HSE06 gives Ba6Re2N6O (space group R-3, No. 148) a total magnetic moment per atom of 0.0 μB per atom. r2SCAN predicts that NiRu (space group Pm-3m, No. 221) (cell parameters taken from NiFe) has a total magnetic moment per atom of 0.0 μB per atom. rSCAN gives SnPtNi6 (space group P4/mmm, No. 123) a total magnetic moment per atom of 0.3 μB per atom. r2SCAN gives Mn2IrCo2PdGa2 (space group P-4m2, No. 115) (P = 4 GPa) a total magnetic moment per atom of 1.2 μB per atom. B1WC predicts that Li3CeSb2 (space group P-3m1, No. 164) (sheared by +3.6% between the [11-20] and [1-100] axes) has a total magnetic moment per atom of 0.2 μB per atom. r2SCAN predicts that Fe4Pt (space group I4/m) (spins up-up-down) has a total magnetic moment per atom of 0.7 μB per atom. LDA+U gives FeBr3 (space group R-3) (at 1 GPa) a total magnetic moment per atom of 0.0 μB per atom. LAK predicts that InMn2Rh3 (space group P4/mmm, No. 123) (uniaxial [001] strain of +0.8%) has a total magnetic moment per atom of 1.5 μB per atom. OFR2 gives MnRh2TeO8 (space group P2/m, No. 10) a total magnetic moment per atom of 0.2 μB per atom. PBEsol gives Fe5Si (space group P-62m, No. 189) (under biaxial strain of +0.5% in the (0001) plane) a total magnetic moment per atom of 0.7 μB per atom. r2SCAN predicts that Ag2FeSnS4 (space group Fmm2) (+2% biaxial strain in the (001) plane) has a total magnetic moment per atom of 0.0 μB per atom. TM predicts that BaCoO2 (space group Cmme, No. 67) has a total magnetic moment per atom of 0.0 μB per atom. MS-B86bl predicts that BaVCoP2 (space group I-4m2, No. 119) has a total magnetic moment per atom of 0.4 μB per atom. HSE06 predicts that Ta2CoMo6 (space group C2/m, No. 12) has a total magnetic moment per atom of 0.3 μB per atom. LDA (VWN) gives RuAlCo (space group Pmm2, No. 25) (remark: not the ground state) a total magnetic moment per atom of 0.2 μB per atom. In the lab, MnGaGe (P4/nmm) shows a net moment of 0.553 μB/atom (at 4.2 K, from the saturation magnetisation). PBEsol predicts that MnGaGe (space group P4/nmm) (spins ferromagnetic) has a total magnetic moment per atom of 0.6 μB per atom. LDA predicts that NbMoCo (space group P3m1, No. 156) has a total magnetic moment per atom of 0.2 μB per atom. LDA+U gives Tl2MnF4 (space group I4/mmm, No. 139) a total magnetic moment per atom of 0.7 μB per atom. r2SCAN predicts that UZn2Ge2 (space group I4/mmm, No. 139) has a total magnetic moment per atom of 0.5 μB per atom. r2SCAN gives Na3Mn2AsO6 (space group C2/m) a total magnetic moment per atom of 0.0 μB per atom. PBEsol+SOC predicts that CuFeBi (space group P4/nmm, No. 129) has a total magnetic moment per atom of 0.8 μB per atom. HSE06 gives HMnOCl (space group Cmc21, No. 36) a total magnetic moment per atom of 0.0 μB per atom. r2SCAN-L gives neodymium cuprate (space group I4/mmm, No. 139) a total magnetic moment per atom of 0.8 μB per atom. HSE06 gives Hf2FePb (space group Cmcm, No. 63) a total magnetic moment per atom of 0.3 μB per atom.